Computed values

## YSc3C2S2 (P3m1)
HISS results
remark: doubtful
theoretical E_g^dir: 1.553 eV

## K3TlF4 (Pm-3m)
DFT (PBEsol) results
B_0: 35 GPa

## TiNbTa4C6 (C2/m)
HSE12 results
DOS near E_F (about ±0.4 eV): 0.234 states/eV per atom
maximum zone-centre vibrational frequency of the computational cell: 722.5 cm-1

## potassium peroxydicarbonate (R-3c)
r2SCAN meta-GGA results
theoretical energy band gap: 0.00 eV

## Na2TlBiBr6 (R3)
r2SCAN+D4 results
harmonic average of the effective mass of holes over crystal directions: 0.952 m_e

## HfTiN2S (I4mm), -0.5% biaxial strain in the (001) plane
r2SCAN meta-GGA results
cell volume per atom: 18.2 A^3/atom

## SiC (P42/mnm), +0.8% biaxial strain in the (001) plane
EDIP (force field) results
cell volume per atom: 11.4 A^3/atom
measured: unstrained SiC (R3m): volume = 10.33 Å³/atom (diffraction)

## Zn2SnSiSb4 (I-4)
GW (G0W0@HSE06) results
theoretical energy band gap: 0.98 eV

## TaNi6Sn (P4/mmm)
HISS results
lowest zone-center optical phonon frequency (negative if imaginary): 118.1 cm-1

## ScGaAl2N4 (Pmm2), +1.5% biaxial strain in the (001) plane
DSH results
theoretical energy band gap: 4.41 eV

## zinc-blende ZnSe (F-43m), +3% uniaxial strain along [110]
DFT (PBEsol) results
strain-induced change in total energy: 4.259 meV/atom
uniaxial tensile stress (negative in compression): 2.237 GPa

## Ba2CN2I2 (C2/m)
vdW-DF-C09 results
harmonic average of the effective mass of holes over crystal directions: 1.087 m_e